tetragonal BaSrTi2O6 (space group P4/mmm, No. 123)
functional: DFT (PBE)
calculated minimum vertical band gap: 1.939 eV
observed: BaSrTi2O6 (alloy, Pm-3m): smallest direct gap 3.96 eV (film, optical transmittance)

PTeAsSe2, 2D sheet
functional: LAK
remark: doubtful: the gap is so narrow that the bands may be crossed or inverted
calculated minimum vertical band gap: 0.404 eV

AlSb (space group F-43m)
functional: r2SCAN+D3(BJ)
calculated minimum vertical band gap: 2.196 eV
observed: smallest direct gap 2.3 eV

2H-AlN
functional: r2SCAN0
calculated minimum vertical band gap: 6.720 eV
observed: band gap 6.2 eV (wurtzite, 300 K, direct)

Cd4P6ICl (space group C2)
functional: hybrid DFT (HSE06)
calculated minimum vertical band gap: 2.287 eV

Ca5Cl2Br8 (space group P4/n)
functional: DFT (r2SCAN)
calculated minimum vertical band gap: 5.005 eV

Al5InGa2Sb2As6 (space group Pm), +1% uniaxial strain along [010]
functional: HSEsol
calculated minimum vertical band gap: 1.387 eV

trigonal CdZn5S6 (space group P3m1, No. 156), at 1.5 GPa
functional: HSE06@PBE
calculated minimum vertical band gap: 2.699 eV